Calculated properties

We ran mBEEF on InGa5PAs5 [P3m1] and found that its calculated direct gap Eg,dir is 0.485 eV.
We ran DFT (LDA) on AlB2-type scandium diboride and found that its mean density of states in a window of roughly ±0.4 eV centred on EF is 0.294 states/eV per atom.
We ran DFT-r2SCAN on Ru3PtGeSi3 [P4mm] and found that its mean density of states in a window of roughly ±0.2 eV centred on EF is 0.369 states/eV per atom.
We ran DFT-HSE06 on MgHgZnCdTe4 [Cm] ((010) plane strained biaxially by -2%) and found that its longest Cd–neighbour distance in the first coordination sphere is 2.814 Å and its ε⊥ (normal to the (010) plane) is 1.978 %.
When SrTi2Ir3 [P4/mmm] is calculated with SevenNet-l3i5 (machine-learned potential), the bulk elastic modulus is 135 GPa.
We ran MACE-MPA-0 (machine-learned potential) on B2 TiRh [Pm-3m] and found that its ΔEf is -0.7 eV per atom. Measurements on TiRh (phase not stated) find a formation enthalpy of -143 kJ/mol (calorimetry at 1400 K, high-temperature mixing calorimetry).
We ran MGGAC on Zn8Se3Te5 [P3m1] and found that its conduction-band effective mass is 0.20 m_e.
We ran DFT (LDA) on WNi [P4/mmm] (using the WIr cell parameters) and found that its mean density of states in a window of roughly ±0.2 eV centred on EF is 1.031 states/eV per atom, its Fermi-surface average of vF is 3.712 10⁵ m/s and its maximum spin magnetic moment on a single atom is 0.000 Bohr magnetons.
We ran DFT (LDA) on Ca3Al2Te6 [R3] and found that its ΔEf is -0.9 eV per atom.
We ran DFT-r2SCAN on BaZn2Pb3S6 [C2/m] and found that its ΔEf is -0.9 eV per atom.
When RaAu2Br6 [Immm] is calculated with DFT-PBEsol, the bulk elastic modulus is 28 GPa.
When Ti4Ir3RhSb4 [P-43m] is calculated with DFT-PBEsol (remark: doubtful), the average high-frequency dielectric constant is 18.11 and the direction-averaged n(0) is 4.255.
When Au4TeSe5 [I4/m] is calculated with WC, the mean density of states in a window of roughly ±0.2 eV centred on EF is 0.422 states/eV per atom.
When Hf2ZrTiO8 [Cmm2] ((001) plane strained biaxially by +2.4%) is calculated with HSEsol, the calculated direct gap Eg,dir is 4.311 eV, the elastic strain energy is 16.14 meV per atom and the avg. in-plane stress (+ = tension) is 8.797 GPa.
When Li2O [Pnma] (-0.5% uniaxial strain along [010]) is calculated with HISS, the calculated E_gap is 8.7 eV. As measured, unstrained Li2O (Fm-3m) has a band gap of 8.0 eV.
When MgZnO2 [P4/mmm] (at 5 GPa) is calculated with WC, the calculated direct gap Eg,dir is 3.134 eV. When MgZnO2 (alloy, P63mc) is measured, the band gap is 4.5 eV (film).
When ZnSc4P4S [R3m] is calculated with MACE-MPA-0 (machine-learned potential), the softest optical mode frequency at q = 0 (negative if unstable) is 19.54 cm^-1.
We ran PBE0 on Na2AgCl3 [Immm] ((001) plane strained biaxially by -1%) and found that its calculated direct gap Eg,dir is 5.297 eV, its elastic strain energy is 0.681 meV per atom and its avg. in-plane stress (+ = tension) is -0.493 GPa.
When KAgCdS2 [P2/c] is calculated with DFT (LDA), the direction-averaged hole mass mh (harmonic mean) is 0.877 m_e.
We ran DFT-PBEsol on CuCNTe [R3m] and found that its bulk elastic modulus is 42 GPa.
We ran DFT (LDA) on TiRuNiAl [F-43m] and found that its softest optical mode frequency at q = 0 (negative if unstable) is 199.1 cm^-1.
When Mo2N (dimolybdenum nitride) [R-3m] (at 8 gigapascals) is calculated with DFT-HSE06 (remark: without LO-TO splitting), the top zone-centre optical mode is 689 cm^-1.
When K2BiRuO6 [Fm-3m] is calculated with DFT-PBEsol, the atomic volume is 15 Å3/atom.
When LaHgPO [P4/nmm] is calculated with DFT-HSE06, the bulk elastic modulus is 72 GPa.
We ran DFT-r2SCAN on K2AgSbO4 [I-4] and found that its softest optical mode frequency at q = 0 (negative if unstable) is -30.97 cm^-1.
When SiO2 (silicon dioxide) [C2] is calculated with DFT-HSE06, the atomic volume is 16 Å3/atom. In experiments on SiO2 (P3221), the volume is 12.55 Å³/atom (diffraction).
We ran PET-OMAD-S (machine-learned potential) on TaW2 [Cmcm] (using the TaNb2 cell parameters) (remark: without LO-TO splitting) and found that its top zone-centre optical mode is 177 cm^-1.
When Ti4V4C3N [I4mm] is calculated with rSCAN (remark: doubtful: it includes the strain energy of another functional's geometry), the ΔEf is -0.9 eV per atom.
We ran DFT-PBEsol on Al2SSe2 [Cc] (-1% biaxial strain in the (010) plane) and found that its elastic strain energy is 1.041 meV per atom and its avg. in-plane stress (+ = tension) is -0.718 GPa.
When NaCd2InSe3S [Cm] is calculated with r²SCAN+rVV10, the conduction-band effective mass is 0.16 m_e.
We ran DFT-r2SCAN on In3BSbAs3 [Amm2] and found that its atomic volume is 26 Å3/atom.
When Sr2CoZnO2Se2 [P3m1] (uniaxial [11-20] strain of -1.5%, laterally clamped) is calculated with DFT-HSE06 (remark: not the ground state), the maximum spin magnetic moment on a single atom is 2.460 Bohr magnetons, the elastic strain energy is 1.641 meV per atom and the σ_uniaxial (tensile > 0) is -1.714 GPa.